Calculated properties

- ZrTiS2Se2 (P3m1), -3% biaxial strain in the (0001) plane: SevenNet-0+D3(BJ) (machine-learned potential) lowest q = 0 optical phonon frequency ν_opt (minus sign if imaginary) 31.60 cm^-1
- WN (P63/mmc): GGA-PBEsol lowest q = 0 optical phonon frequency ν_opt (minus sign if imaginary) 80.99 cm^-1
- Ga3Y (Pm-3m), pressurized to 10 GPa: GGA-PBE lowest q = 0 optical phonon frequency ν_opt (minus sign if imaginary) 112.0 cm^-1
- AgAsO3 (R3m): GGA-PBE (remark: doubtful: it relaxed to a cell whose proportions differ from the given one's by over 8%) lowest q = 0 optical phonon frequency ν_opt (minus sign if imaginary) -155.8 cm^-1
- InSc2Y3N6 (P2/m): GGA-PBE lowest q = 0 optical phonon frequency ν_opt (minus sign if imaginary) 66.77 cm^-1
- Hg2Cd5SeTe6 (Imm2): PET-OMAD-S+D3(BJ) (machine-learned potential) lowest q = 0 optical phonon frequency ν_opt (minus sign if imaginary) 12.72 cm^-1
- VWSi4 (C2/m): PET-MAD-S 1.6 (machine-learned potential) lowest q = 0 optical phonon frequency ν_opt (minus sign if imaginary) 206.9 cm^-1
- CaC2-type SrC2, +3% [110] uniaxial strain: r²SCAN lowest q = 0 optical phonon frequency ν_opt (minus sign if imaginary) 151.6 cm^-1
- Cu2Cd3MgO6 (P3m1): SevenNet-l3i5 (machine-learned potential) lowest q = 0 optical phonon frequency ν_opt (minus sign if imaginary) -36.17 cm^-1
- beta-Si3N4 (P63/m), -1.6% biaxial strain in the (0001) plane: GGA-PBEsol lowest q = 0 optical phonon frequency ν_opt (minus sign if imaginary) 161.8 cm^-1, mean high-frequency relative permittivity 4.283; vs observed: unstrained Si3N4 (P63/m): electronic permittivity 4
- NaBSe2 (P3m1): DFT-LDA lowest q = 0 optical phonon frequency ν_opt (minus sign if imaginary) -70.05 cm^-1
- GaN (Fmm2), pressurized to 1.5 GPa: optB88-vdW lowest q = 0 optical phonon frequency ν_opt (minus sign if imaginary) -49.77 cm^-1
- SrLi2Ga (R-3m): PET-OMat-S (machine-learned potential) lowest q = 0 optical phonon frequency ν_opt (minus sign if imaginary) 77.11 cm^-1
- PbInSi (P63/mmc): GGA-PBEsol lowest q = 0 optical phonon frequency ν_opt (minus sign if imaginary) 14.91 cm^-1
- ZnMg3O4 (P4/mmm), pressurized to 20 GPa: GGA-PBEsol lowest q = 0 optical phonon frequency ν_opt (minus sign if imaginary) 152.8 cm^-1, mean high-frequency relative permittivity 3.502
- WC-type MoN (P-6m2), +1.6% equibiaxial strain in (0001): GGA-PBEsol lowest q = 0 optical phonon frequency ν_opt (minus sign if imaginary) 480.2 cm^-1
- NiPtFe6 (P-6m2): EAM (force field) lowest q = 0 optical phonon frequency ν_opt (minus sign if imaginary) 87.86 cm^-1
- ThRh2Si2 (I4/mmm), +2.4% biaxial strain in the (100) plane: GGA-PBEsol lowest q = 0 optical phonon frequency ν_opt (minus sign if imaginary) 110.2 cm^-1
- PdAl2 (Fm-3m): r²SCAN lowest q = 0 optical phonon frequency ν_opt (minus sign if imaginary) 242.7 cm^-1
- BiTeI, sheet, -0.75% biaxial strain in its plane: PET-OMAD-S (machine-learned potential) lowest q = 0 optical phonon frequency ν_opt (minus sign if imaginary) 62.93 cm^-1
- YSn2 (Fd-3m): MACE-MPA-0 (machine-learned potential) lowest q = 0 optical phonon frequency ν_opt (minus sign if imaginary) -64.51 cm^-1
- cubic HfSrO3 (Pm-3m): GGA-PBEsol lowest q = 0 optical phonon frequency ν_opt (minus sign if imaginary) -57.89 cm^-1
- AgIn (P-6m2): PET-MAD-S 1.6 (machine-learned potential) lowest q = 0 optical phonon frequency ν_opt (minus sign if imaginary) 70.62 cm^-1
- Mg2Sb (I4/mmm): GGA-PBEsol lowest q = 0 optical phonon frequency ν_opt (minus sign if imaginary) 62.85 cm^-1